At the r²SCAN level, Fe₂Mn₅Ni₃ (space group P4/mmm) (remark: doubtful: it relaxed to a cell whose proportions differ from the given one's by over 8%) shows a magnetic moment per atom of 2.66 μ_B/atom. According to HSE, MnNiO₈S₂ (space group P3̄m1) has a magnetic moment per atom of 0.58 μ_B/atom. According to TM, CoIrSr₂ (space group R3m) has a magnetic moment per atom of 0.40 μ_B/atom. At the PBEsol+SOC level, TiVFeCo (space group F-43m) shows a magnetic moment per atom of 0.43 μ_B/atom. According to HSE, the (100) surface plane of CrLi₂NaO₄ (space group I4̄2m) (5.0 Å thick film) has a magnetic moment per atom of 0.12 μ_B/atom. According to WC, CoFe₂Ni₃ (space group Cmmm) has a magnetic moment per atom of 1.52 μ_B/atom. According to HSE, the (100) surface of CoPt4Ni4 (space group I4/mmm) (15.8 Å film) has a magnetic moment per atom of 0.87 μ_B/atom. According to HSE, FeGaMnNi (space group F4̄3m) has a magnetic moment per atom of 1.56 μ_B/atom. In experiments on it, the saturation moment per atom is 0.8625 μB (5 K, SQUID magnetometry).